[DFT-r2SCAN] Ti₄CO₂N [#123]: density of states within about 0.4 eV of the Fermi level = 0.500 states/eV per atom
[RPA@PBEsol] V₂NbZrGe₂ [#99] (remark: doubtful: it includes the strain energy of another functional's geometry): energy of formation = -0.6 eV per atom
[optB86b-vdW+U+SOC] GdOCl [P4/nmm], +1.5% uniaxial strain along [001]: largest spin moment on one atom = 6.803 μB, largest orbital moment on one atom, in size = 0.009 μB
[revTPSS] Zr₂LaNaO₆ [#146], -1.5% uniaxial strain along [1-100]: calculated smallest direct gap = 4.168 eV
[HISS] copper indium diselenide [#166]: volume = 20 Å³ per atom [experiment: CuInSe2 (I-42d): volume = 24.24 Å³/atom (diffraction)]
[r²SCAN+rVV10] C₄H₁₀N₄O₂ [#2], at 4 GPa: hole mass (harmonic mean over directions) = 6.211 m_e
[DFT-PBEsol] Hf₂Ca₂S₃O₃ [#42]: calculated smallest direct gap = 1.569 eV
[DFT (LDA)] TaCrAl6 [P4/mmm]: density of states within about 0.2 eV of the Fermi level = 0.334 states/eV per atom, spin polarisation near the Fermi level = 41.58 %, largest spin moment on one atom = 1.142 μB, magnetocrystalline anisotropy (positive for an easy axis) = 0.010 meV/atom, magnetocrystalline anisotropy per volume (positive for an easy axis) = 0.106 MJ/m³, orbital moment of the most magnetic element = 0.003 μB
[PET-OMat-S (machine-learned potential)] Ge₃SeTe₂ [#59]: lowest optical phonon at the zone centre (negative if imaginary) = -86.70 cm⁻¹
[HSE06+D3] C₁₄H₈O₂ [#14], at 0.5 GPa: calculated smallest direct gap = 3.455 eV
[DFT-PBEsol] NiIrMo [#11], -1.5% biaxial strain in the (001) plane: volume = 13 Å³ per atom
[BEEF-vdW] Sn₆CoLa [#123]: energy of formation = -0.1 eV per atom